Calculated properties

Compound, Symmetry, Case, Method, Remark, Result, measured
Co4As3PSeS3, R3, -, GGA-PBEsol, -, transverse speed of sound in a polycrystal 4.254 km/s; elastic Debye temperature 581.5 K, -
Hf4Si3Ge, Pmm2, -, r²SCAN, -, formation energy -0.51 eV per atom, -
CuAlBr4, I-4, -, LDA+U, -, volume 26.1 Å³ per atom, "CuAlBr4 (P-42c): volume = 29.04 Å³/atom (293 K, diffraction)"
BaHSI, P63mc, -, DD-r2SCANH, -, calculated band gap 6.19 eV, -
YRuIrGa2, I-4m2, -, r²SCAN, -, "resistivity times mean free path, ρλ (along c) 61.79 10⁻¹⁶ Ω m²", -
Sr5CaGeO8, Immm, -, SevenNet-0+D3(BJ) (machine-learned potential), -, shear modulus (Hill average) 54.50 GPa; Young's modulus (Hill average) 137.2 GPa; highest zone-centre vibration of the computed cell 487.0 cm⁻¹; energy of mixing from Ca6GeO8 and Sr6GeO8 in the Fm-3m structure 12.17 meV/atom; Poisson's ratio (Hill average) 0.259; longitudinal speed of sound in a polycrystal 6.016 km/s, -
SrCaO2, I41/amd, [110] axis strained uniaxially by +1.5%, r2SCAN+D3(BJ)-ATM, -, "energy relative to the unstrained cell 1.728 meV/atom; uniaxial stress, positive in tension 2.391 GPa", -
Ba2SrZr3O9, P63/mmc, -, GGA-PBEsol, -, mean electronic relative permittivity 4.644; long-wavelength refractive index (mean over directions) 2.155; birefringence (extraordinary less ordinary index) 0.003, -
GaB2N2P, I-4m2, "-1.5% biaxial strain in (110), no Poisson relaxation", GGA-PBEsol, -, "energy relative to the unstrained cell 7.342 meV/atom; mean in-plane stress, positive in tension -8.354 GPa", -
TlMgAlCl6, P312, -, DFT-LDA, -, mean electron effective mass 1.02 electron masses, -
Cd3Hg2S4Te, Imm2, (100) plane strained biaxially by +1.5%, GGA-PBEsol, -, volume 27.0 Å³ per atom, -
ZrAgAl, Amm2, -, HSE12s, -, calculated band gap 0.00 eV, -
Ba3Al3Ge2SbO14, P321, -, SevenNet-l3i5+D3(BJ) (machine-learned potential), -, formation energy -2.59 eV per atom, -
CoNi5, P4/mmm, -1.6% uniaxial strain along [110], mBEEF, -, net magnetic moment 0.92 μB per atom, -
NiAuAgIn, I-4m2, -, MACE-MPA-0 (machine-learned potential), -, lowest optical phonon at the zone centre (negative if imaginary) 81.17 cm⁻¹, -
Se, P3221, -, rVV10, -, volume 28.5 Å³ per atom, "Se (P21/c): volume = 29.81 Å³/atom (299 K, diffraction)"
delta′-NbN, P63/mmc, [0001] axis strained uniaxially by -0.8%, r2SCAN+rVV10, -, "density of states within about 0.2 eV of the Fermi level 0.183 states/eV per atom; mean Fermi velocity 4.701 10⁵ m/s; energy relative to the unstrained cell 1.419 meV/atom; uniaxial stress, positive in tension -4.958 GPa", -
ZnIn3AsTe4, P1, -, r²SCAN, -, formation energy -0.48 eV per atom, -
SnGe4C, P3m1, -, GGA-PBEsol, -, elastic Debye temperature 303.9 K, -
Hf4CuZn, P4/mmm, -, r2SCAN+SOC, -, density of states within about 0.2 eV of the Fermi level 0.603 states/eV per atom, -
Ga2GeSe, I-42d, -, PET-MAD-S 1.6 (machine-learned potential), -, volume 23.7 Å³ per atom, -
Mg2Hg4Te3Se3, P1, -, HSE, -, formation energy -0.58 eV per atom, -
FeNbO4, Pnc2, lattice parameters set to ScNbO4 values, PBEsol+DMFT, -, largest lasting moment of a d shell in the paramagnet 4.737 μB; largest instantaneous moment of a d shell 4.762 μB, -
MgS, P42/mnm, -2% biaxial strain in the (110) plane, r²SCAN, -, "energy relative to the unstrained cell 6.080 meV/atom; mean in-plane stress, positive in tension -2.066 GPa", -
Ti4WC4, I4/m, -, PET-OMat-S (machine-learned potential), without LO-TO splitting, highest zone-center phonon frequency 694 cm⁻¹, -
YPSe4, P-1, pressurized to 1 GPa, rVV10, -, lowest optical phonon at the zone centre (negative if imaginary) 52.48 cm⁻¹, -
TiWC, P31m, -, r²SCAN, -, resistivity at 300 K 61.1 μΩ cm, -
InSiS3, P-31m, (0001) plane strained biaxially by -0.5%, r2SCAN+D3(BJ), -, "energy relative to the unstrained cell 0.569 meV/atom; mean in-plane stress, positive in tension -0.857 GPa", -
MgLi2SiTe4, I-42m, [100] axis strained uniaxially by +1%, MACE-MPA-0 (machine-learned potential), -, "energy relative to the unstrained cell 0.206 meV/atom; uniaxial stress, positive in tension 0.219 GPa", -
AlSb, F-43m, pressurized to 2 GPa, r²SCAN, -, volume 28.6 Å³ per atom, AlSb (F-43m) at ambient pressure: volume = 28.86 Å³/atom (diffraction)
Ag5AuZn4, C2, -, DFT-LDA, -, calculated band gap 0.00 eV, -
Ti6BAs2, P-62m, lattice parameters set to Ti6BP2 values, GGA-PBEsol, -, density of states within about 0.2 eV of the Fermi level 0.360 states/eV per atom, -